First-principles data

Formula	Space group	Case	Method	Remark	Mean atomic volume [Å³ per atom]	lab value
W3MoSe8	Imm2	+0.8% biaxial strain in the (010) plane	PBE+D3(BJ)	-	20.1	-
trigonal Pb3SnNb2O9	No. 164	-	SevenNet-l3i5 (machine-learned potential)	-	16.0	-
rhombohedral Cu5Ge2	No. 166	biaxially strained by -3.6% in the (0001) plane	PET-MAD-S 1.6 (machine-learned potential)	-	12.8	-
HfMoN2	P-6m2	-	MACE-MPA-0 (machine-learned potential)	-	11.0	-
hexagonal lanthanum oxysulphide	No. 164	biaxially strained by +1.2% in the (10-10) plane	SevenNet-0 (machine-learned potential)	-	20.2	unstrained La2O2S (P-3m1): volume = 19.70 Å³/atom (diffraction)
tetragonal Ge5Si	No. 119	-	DFT (PBEsol)	-	22.3	-
tetragonal Ba2MnReSb4	No. 119	-	DFT (PBE)	-	29.4	-
monoclinic sodium plumbite (Na2PbO2)	No. 15	-	DFT (PBE)	-	20.4	-
monoclinic Bi3Sb5	No. 8	Cm ordered phase, 42% dissimilar pairs	SevenNet-l3i5 (machine-learned potential)	-	34.1	-
orthorhombic BaSrAl8	No. 65	+0.8% [100] uniaxial strain	SevenNet-0 (machine-learned potential)	-	23.2	-
orthorhombic ZrTi9Ge6	No. 38	under an applied pressure of 3 GPa	MACE-MPA-0 (machine-learned potential)	-	16.2	-
rhombohedral YScIn2N4	No. 166	-3% [11-20] uniaxial strain	DFT (PBEsol)	-	12.4	-
tetragonal Mn6OsPtN2	No. 123	-	DFT (PBE)	doubtful	11.6	-
Zr3SiO8	Amm2	-	MACE-MPA-0+D3(BJ) (machine-learned potential)	-	11.0	-
purple plague (AuAl2)	Fm-3m	-	PBE+D3(BJ)	-	18.0	volume = 18.00 Å³/atom (diffraction)
cubic elemental ruthenium (Ru)	No. 229	-	DFT-LDA	-	13.5	Ru (P63/mmc): volume = 13.55 Å³/atom (diffraction)
skutterudite iridium triantimonide	-	-1.6% [111] uniaxial strain	r2SCAN meta-GGA	-	25.2	unstrained IrSb3 (Im-3): volume = 24.73 Å³/atom (diffraction)
Ti3TaSi4	Pmmm	-1.2% uniaxial strain along [001]	DFT (PBEsol)	-	14.5	-
monoclinic SnPtS2Se2	No. 6	biaxially strained by +3% in the (001) plane	PET-OMAD-S+D3(BJ) (machine-learned potential)	-	19.9	-
ScInN2	R-3m	-0.75% uniaxial strain along [0001]	PET-MAD-S 1.6 (machine-learned potential)	-	11.8	-
CdI2-type MgBr2	P-3m1	-	PBE+D3(BJ)	-	26.3	-
rhombohedral copper(I) gallium oxide (CuGaO2)	No. 160	under an applied pressure of 1.5 GPa	LDA+U	-	11.2	CuGaO2 (R-3m) at ambient pressure: volume = 11.32 Å³/atom (diffraction)
trigonal Ba2CaTi3O9	No. 164	-	r2SCAN meta-GGA	-	12.3	-
hexagonal HfGa	No. 187	-	DFT (PBEsol)	-	18.7	HfGa (Pbcm): volume = 18.35 Å³/atom (diffraction)
V2S3Te	P3m1	-	PBE+D3(BJ)	-	18.1	-
rhombohedral Mg2CdZn5Se8	No. 160	biaxially strained by -1% in the (0001) plane	CHGNet 0.3.0 (machine-learned potential)	-	24.9	-
rhombohedral Sc2BiAlO6	No. 146	-	DFT-LDA	-	11.2	-
paraelectric lithium metaniobate	-	-	PET-OMAD-S (machine-learned potential)	-	10.6	volume = 10.29 Å³/atom (diffraction)
FeB-type titanium monosilicide	-	biaxially strained by +2% in the (001) plane	DFT (PBEsol)	-	14.9	-
β-quartz silicon(IV) oxide	-	-	CHGNet 0.3.0 (machine-learned potential)	-	14.1	volume = 13.23 Å³/atom (diffraction)
rhombohedral ScAlN2	No. 166	-	PET-OMat-S (machine-learned potential)	-	10.0	-
cubic Ta3Sn	No. 223	-	DFT (PBE)	-	19.0	volume = 18.36 Å³/atom (diffraction)